Calculated properties

GaAgOS (Pmm2, no. 25), -1.2% biaxial strain in the (010) plane by PET-MAD-S 1.6 (machine-learned potential) -> volume 17.0 Å³ per atom
Na4Au2SbAs (Amm2) by PET-OMAD-S (machine-learned potential) -> volume 23.6 Å³ per atom
ordered In0.25Ga0.75Sb (I-42m, no. 121), Fmm2 order by DFT (PBEsol) -> volume 30.0 Å³ per atom
ordered Hf0.5Zr0.5N (C2/m, no. 12) by vdW-DF-cx -> volume 11.7 Å³ per atom
TiWO4 (I-4m2, no. 119), +1% biaxial strain in the (001) plane by DFT (PBE) -> volume 11.4 Å³ per atom
ordered Hf0.5Ti1.5VN3 (Pmm2, no. 25) by MACE-MPA-0 (machine-learned potential) -> volume 9.7 Å³ per atom
Ni (Im-3m) by PET-OMat-S (machine-learned potential) -> volume 10.8 Å³ per atom [measured: Ni (Fm-3m): volume 10.94 Å³/atom (293 K, diffraction)]
Bi2O2S (R-3m, no. 166) by PBE+D3(BJ) -> volume 19.4 Å³ per atom
Ge (Ia-3, no. 206) by DFT (PBE) -> volume 22.3 Å³ per atom [measured: Ge (Fd-3m): volume 22.63 Å³/atom (diffraction)]
A-type Y2O3 by PET-MAD-S 1.6 (machine-learned potential) -> volume 13.6 Å³ per atom [measured: Y2O3 (Ia-3): volume 14.89 Å³/atom (diffraction)]
TiSiO4 (P-3m1, no. 164) by rigid-ion Morse (force field) -> volume 20.0 Å³ per atom
AgRbCl2 (P-3m1, no. 164) by PET-OMat-S (machine-learned potential) -> volume 28.5 Å³ per atom
Al2PAs (R3m) by GFN1-xTB (tight binding) -> volume 21.5 Å³ per atom
TiS2 (P-3m1, no. 164), -2.4% biaxial strain in the (0001) plane by PBE+D3(BJ) -> volume 17.2 Å³ per atom [measured: unstrained TiS2 (P-3m1): volume 18.96 Å³/atom (diffraction)]
SC16 GaAs by PET-OMAD-S (machine-learned potential) -> volume 20.9 Å³ per atom [measured: GaAs (F-43m): volume 22.59 Å³/atom (diffraction)]
Ag2O3 (Fdd2, no. 43) by PET-MAD-S 1.6 (machine-learned potential) -> volume 12.4 Å³ per atom [measured: volume 12.36 Å³/atom (diffraction)]
Zn3Mg4O7 (R-3m, no. 166), +2.25% uniaxial strain along [0001] by DFT (PBEsol) -> volume 9.6 Å³ per atom
GaN, +3% biaxial strain in the (0001) plane by MACE-MPA-0 (machine-learned potential) -> volume 12.3 Å³ per atom [measured: unstrained GaN (P63mc): volume 11.52 Å³/atom (diffraction)]
CdZnAsBr (R3m) by PET-MAD-S 1.6+D3(BJ) (machine-learned potential) -> volume 28.0 Å³ per atom
W3MoS8 (P-6m2) by GFN1-xTB (tight binding) -> volume 17.1 Å³ per atom
Sn3Ag2Au (Cmmm, no. 65) by DFT-LDA -> volume 20.4 Å³ per atom
Pb6OTe5 (C2/m) by GFN1-xTB (tight binding) -> volume 26.8 Å³ per atom
Ga2HfCo2 (I4/mmm, no. 139), +2% uniaxial strain along [001] by SevenNet-l3i5 (machine-learned potential) -> volume 14.7 Å³ per atom
TaLuO4 (Cmc21, no. 36), at 10 GPa by r2SCAN meta-GGA -> volume 12.1 Å³ per atom [measured: TaLuO4 (P2/c) at ambient pressure: volume 11.92 Å³/atom (diffraction)]
alpha-quartz SiO2 (P3221, no. 154), +2.4% uniaxial strain along [0001] by SevenNet-0+D3(BJ) (machine-learned potential) -> volume 12.8 Å³ per atom [measured: unstrained SiO2 (P3121): volume 12.58 Å³/atom (diffraction)]
B2 RhMn, -2% biaxial strain in the (001) plane by revPBE -> volume 14.1 Å³ per atom [measured: unstrained RhMn (Pm-3m): volume 14.20 Å³/atom (diffraction)]
NiPtSi2 (Pmn21, no. 31), -1.5% uniaxial strain along [010] by DFT (PBEsol) -> volume 13.4 Å³ per atom
MoSTe (R3m, no. 160), +3% biaxial strain in the (0001) plane by PBE+rVV10L -> volume 22.2 Å³ per atom
HfZrGe2O8 (I-4), -4.5% biaxial strain in the (001) plane by DFT (PBE) -> volume 10.2 Å³ per atom
Pt5Nd (P6/mmm, no. 191), -1% uniaxial strain along [0001] by DFT (PBE) -> volume 18.7 Å³ per atom [measured: unstrained Pt5Nd (P6/mmm): volume 18.12 Å³/atom (diffraction)]
T-La2CuO4 (I4/mmm), +1% biaxial strain in the (001) plane by SevenNet-0 (machine-learned potential) -> volume 13.8 Å³ per atom [measured: unstrained La2CuO4 (Cmce): volume 13.58 Å³/atom (diffraction)]
Ta2VNb3C6 (C2/m), +2.25% biaxial strain in the (100) plane by DFT (PBEsol) -> volume 11.1 Å³ per atom